Calculated properties

| Crystal | Space group | System | Method | Remark | Calculated band gap [eV] | measured |
|---|---|---|---|---|---|---|
| 4H-gallium monoselenide | - | -2% uniaxial strain parallel to [11-20] | GW (G0W0 from PBEsol) | - | 1.85 | GaSe (P63mc): band gap = 3.5 eV (film, 1 layer, 77 K, scanning tunnelling spectroscopy) |
| As₂SSe₂ | R-3m, no. 166 | -1.5% equibiaxial strain in (0001) | rev-vdW-DF2 | - | 0.47 | unstrained As2SSe2 (amorphous): optical gap = 1.62 eV (298 K, photon energy where absorption coefficient is about 8 cm-1, optical transmission) |
| BiLu₃O₄Br₄ | I4mm, no. 107 | - | rVV10 | - | 3.10 | - |
| Hf₂Sc₂O₇ | C2/m, no. 12 | - | DSH | - | 7.43 | - |
| Sr3CaAg6In2 | Pm | - | r²SCAN | - | 0.00 | - |
| Ag2HgSnS2Se2 | Fmm2 | -2.4% biaxial strain in the (001) plane | r²SCAN | doubtful: the gap is so narrow that the bands may be crossed or inverted | 0.04 | - |
| CoFe₃B₂ | Fmm2, no. 42 | - | optB86b-vdW | - | 0.00 | - |
| LiRbBr₂ | Immm, no. 71 | +0.75% uniaxial strain parallel to [100] | DD-r²SCANH | - | 7.29 | - |
| Ga7NP3As3 | R3m | - | HSE06 | - | 0.00 | - |
| AlB4N5 | I-4m2 | +2% uniaxial strain along [110], other dimensions held | GFN1-xTB (tight binding) | - | 2.13 | - |
| Pb₂VBr₆ | C2/m, no. 12 | in the unit cell of VPb₂I₆ | r²SCAN+rVV10 | - | 1.67 | - |
| Ga₅N₄P | Imm2, no. 44 | - | HSE06 | - | 0.63 | - |
| stannite-type ZnAg₂GeSe₄ | - | - | HSE06 | - | 0.82 | - |
| MgBaSrPAs | Cmc2₁, no. 36 | - | HSE06 | - | 1.63 | - |
| Pb₅Sn₃O₁₂ | P1, no. 1 | under biaxial strain of +1% in the (001) plane, other dimensions fixed | DD-r²SCANH+SOC | - | 1.96 | - |
| CdI2-type vanadium(II) iodide | - | ε = +3% along [1-100], all other strain components zero | r²SCAN+D3(BJ) | - | 1.95 | - |